Simulation summary

1. 1T-ZrSe2, based on the r²SCAN-rVV10 crystal structure: PBE0 theoretical minimum direct energy gap 2.45 eV; vs experiment: smallest direct gap = 1.61 eV
2. ZrIr in Pm-3m: revPBE spin magnetic moment of Ir 0.00 Bohr magnetons